{"compound": "wurtzite ZnSe", "space_group": "P63mc", "system": "neutral H interstitial, 36-atom cell", "measured": "undoped ZnSe (wurtzite, P63mc): band gap 2.8 eV", "method": "HSE06@PBE", "remark": "doubtful", "computed width of the largest electronic gap close to EF [eV]": 1.276}
{"compound": "MgZn3O4", "space_group": "Pm-3m", "system": "neutral Zn-on-Mg antisite, 32-atom cell", "measured": "Mg0.25Zn0.75O (alloy, wurtzite, P63mc): band gap 3.8 eV (film, 300 K, optical absorption)", "method": "HSE06@PBE", "remark": "doubtful: the step to a band edge, which was taken from another method's bands, may not hold here", "computed width of the largest electronic gap close to EF [eV]": 2.707, "computed gap between the highest occupied and lowest unoccupied levels [eV]": 2.707}
{"compound": "ordered Hf0.75Zr0.25O2", "space_group": "No. 38", "method": "rSCAN", "computed width of the largest electronic gap close to EF [eV]": 4.918, "computed gap between the highest occupied and lowest unoccupied levels [eV]": 4.918}
{"compound": "WMoSe2Te2", "space_group": "P-6m2", "system": "neutral Te vacancy, 24-atom cell", "method": "rev-vdW-DF2", "computed width of the largest electronic gap close to EF [eV]": 0.220, "computed gap between the highest occupied and lowest unoccupied levels [eV]": 0.220}
{"compound": "S1 Se1 Te1 Zn3", "space_group": "No. 156", "system": "(0001) biaxial strain ε∥ = +0.75%, ordered-cell indexing", "method": "HSE06@PBE", "computed width of the largest electronic gap close to EF [eV]": 1.134, "computed gap between the highest occupied and lowest unoccupied levels [eV]": 1.134}
{"compound": "lithium indium oxide", "space_group": "No. 141", "system": "Mg replacing Li, 25% Mg doping", "measured": "LiInO2 (I41/amd): optical gap 4.0 eV (from a Tauc plot, at an unstated temperature, by diffuse reflectance, on a powder)", "method": "PBE", "computed width of the largest electronic gap close to EF [eV]": 1.443, "computed gap between the highest occupied and lowest unoccupied levels [eV]": 0.000}
{"compound": "Ba3 Hf1 O9 Zr2", "space_group": "No. 123", "method": "PBE", "computed width of the largest electronic gap close to EF [eV]": 3.183, "computed gap between the highest occupied and lowest unoccupied levels [eV]": 3.183}
{"compound": "As4 Ge1 Si1 Zn2", "space_group": "No. 82", "method": "PBE+D3(BJ)", "computed width of the largest electronic gap close to EF [eV]": 0.650, "computed gap between the highest occupied and lowest unoccupied levels [eV]": 0.650}
{"compound": "B1 Ga1 S2", "space_group": "No. 187", "method": "PBE0", "computed width of the largest electronic gap close to EF [eV]": 3.131, "computed gap between the highest occupied and lowest unoccupied levels [eV]": 3.131}
{"compound": "LMP", "space_group": "No. 82", "method": "vdW-DF-cx", "computed width of the largest electronic gap close to EF [eV]": 2.480, "computed gap between the highest occupied and lowest unoccupied levels [eV]": 2.480}
{"compound": "Mg2 O6 Si1 Ti1", "space_group": "No. 146", "method": "r²SCAN", "computed width of the largest electronic gap close to EF [eV]": 3.910, "computed gap between the highest occupied and lowest unoccupied levels [eV]": 3.910}
{"compound": "Sb2Se2Te", "system": "Bi substituting for Te in a sheet, 1 in 7", "method": "PBE", "computed width of the largest electronic gap close to EF [eV]": 0.625, "computed gap between the highest occupied and lowest unoccupied levels [eV]": 0.000}
{"compound": "MgCdZnO3", "space_group": "P3m1", "system": "neutral Zn vacancy, 24-atom cell", "method": "HSE06@PBE", "computed width of the largest electronic gap close to EF [eV]": 1.299, "computed gap between the highest occupied and lowest unoccupied levels [eV]": 0.159, "net spin magnetization integrated over the cell [Bohr magnetons]": 2, "largest local magnetic moment (spin contribution) [Bohr magnetons]": 0.241}
{"compound": "hexagonal gallium(III) nitride", "system": "Sn replacing Ga, site fraction 1/18", "measured": "undoped GaN (P63mc): band gap 3.3 eV (298 K)", "method": "PBEsol", "computed width of the largest electronic gap close to EF [eV]": 1.546, "computed gap between the highest occupied and lowest unoccupied levels [eV]": 0.000}
{"compound": "molybdenum diselenide", "system": "freestanding sheet", "method": "HSE06", "computed width of the largest electronic gap close to EF [eV]": 2.068, "computed gap between the highest occupied and lowest unoccupied levels [eV]": 2.068}
{"compound": "chalcopyrite-type ZGP", "system": "neutral P-on-Ge antisite, cell size N_atoms = 32", "measured": "undoped ZnGeP2 (I-42d): band gap 2.0 eV (single crystal, absorption edge and electroreflectance)", "method": "r²SCAN", "computed width of the largest electronic gap close to EF [eV]": 1.020, "computed gap between the highest occupied and lowest unoccupied levels [eV]": 0.000}
{"compound": "cubic barium tin oxide", "space_group": "No. 221", "system": "Sr replacing Ba, site fraction 1/8", "measured": "undoped BaSnO3 (Pm-3m): band gap 3.0 eV", "method": "PBE", "computed width of the largest electronic gap close to EF [eV]": 0.489, "computed gap between the highest occupied and lowest unoccupied levels [eV]": 0.489}
{"compound": "wurtzite cadmium sulphide", "system": "Se replacing S, site fraction 1/18", "measured": "undoped CdS (P63mc): band gap 2.58 eV (at 1.3 K)", "method": "WC", "computed width of the largest electronic gap close to EF [eV]": 1.208, "computed gap between the highest occupied and lowest unoccupied levels [eV]": 1.208}
{"compound": "potassium tetrafluoroiodate", "space_group": "No. 69", "system": "S replacing I, site fraction 1/4", "method": "LDA", "remark": "doubtful", "computed width of the largest electronic gap close to EF [eV]": 1.252}
{"compound": "β-silicon nitride", "space_group": "No. 176", "system": "In replacing Si, site fraction 1/12", "measured": "undoped Si3N4 (amorphous): band gap 5.0 eV (298 K)", "method": "mBJ", "computed width of the largest electronic gap close to EF [eV]": 4.717, "computed gap between the highest occupied and lowest unoccupied levels [eV]": 0.000}
{"compound": "zinc(II) oxide", "space_group": "No. 136", "measured": "ZnO (phase not stated): band gap 3.2 eV (near room temperature)", "method": "PBE", "computed width of the largest electronic gap close to EF [eV]": 0.737, "computed gap between the highest occupied and lowest unoccupied levels [eV]": 0.737}
{"compound": "Al1 Ga1 In2 O6", "space_group": "No. 187", "system": "N replacing O (next to 3 Al), site fraction 1/18", "method": "PBE", "computed width of the largest electronic gap close to EF [eV]": 1.224, "computed gap between the highest occupied and lowest unoccupied levels [eV]": 1.224}
{"compound": "Hf1 S1 Se1", "space_group": "No. 156", "system": "Al replacing Hf (site 1 of 2), site fraction 1/8", "method": "PBE", "remark": "doubtful", "computed width of the largest electronic gap close to EF [eV]": 0.451}
{"compound": "Ge5 Si5 Sn2", "space_group": "No. 156", "system": "neutral Si-on-Ge antisite (site 2 of 5), cell size N_atoms = 36", "method": "HSE06", "computed width of the largest electronic gap close to EF [eV]": 0.237, "computed gap between the highest occupied and lowest unoccupied levels [eV]": 0.237}
{"compound": "Al3 In1 N8 Sc4", "space_group": "No. 12", "system": "neutral N monovacancy (next to 4 Al and 2 Sc), cell size N_atoms = 48", "method": "r²SCAN", "computed width of the largest electronic gap close to EF [eV]": 0.770, "computed gap between the highest occupied and lowest unoccupied levels [eV]": 0.000}
{"compound": "Zn3InGaO6", "space_group": "R3m", "measured": "Zn3InGaO6 (amorphous): optical gap 2.95 eV (298 K, nominal target composition, film Zn content differs, Tauc plot)", "method": "PBEsol", "computed width of the largest electronic gap close to EF [eV]": 1.002, "computed gap between the highest occupied and lowest unoccupied levels [eV]": 1.002}
{"compound": "rocksalt sodium fluoride", "space_group": "No. 225", "system": "K replacing Na, site fraction 1/16", "measured": "undoped NaF (NaCl structure, Fm-3m): band gap 11.6 eV", "method": "LAK", "computed width of the largest electronic gap close to EF [eV]": 6.807, "computed gap between the highest occupied and lowest unoccupied levels [eV]": 6.807}
{"compound": "bixbyite indium(III) oxide", "space_group": "No. 206", "system": "neutral In monovacancy (site 2 of 2), cell size N_atoms = 40", "measured": "undoped In2O3 (cubic bixbyite, Ia-3): band gap 2.9 eV", "method": "r²SCAN", "computed width of the largest electronic gap close to EF [eV]": 1.348, "computed gap between the highest occupied and lowest unoccupied levels [eV]": 0.000}
{"compound": "ordered Ge0.5Si2.5N4", "space_group": "No. 82", "system": "O replacing N (next to 1 Ge and 2 Si), site fraction 1/16", "method": "PBE0@PBE", "computed width of the largest electronic gap close to EF [eV]": 2.065, "computed gap between the highest occupied and lowest unoccupied levels [eV]": 1.947, "net spin magnetization integrated over the cell [Bohr magnetons]": 1, "largest local magnetic moment (spin contribution) [Bohr magnetons]": 0.228}
{"compound": "O8 Si2 Ta1 Y1", "space_group": "No. 82", "system": "neutral O monovacancy (site 2 of 2), cell size N_atoms = 24", "method": "PBE0@PBE", "computed width of the largest electronic gap close to EF [eV]": 3.506, "computed gap between the highest occupied and lowest unoccupied levels [eV]": 3.506}
{"compound": "BeF2", "space_group": "P6222", "system": "B substituting for Be, 1 in 9", "method": "r²SCAN", "computed width of the largest electronic gap close to EF [eV]": 8.587, "computed gap between the highest occupied and lowest unoccupied levels [eV]": 0.000}
{"compound": "CaIn2O4", "space_group": "I41/amd", "measured": "CaIn2O4 (orthorhombic, Pnma): band gap 3.88 eV (powder, diffuse reflectance)", "method": "PBEsol", "computed width of the largest electronic gap close to EF [eV]": 2.057, "computed gap between the highest occupied and lowest unoccupied levels [eV]": 2.057}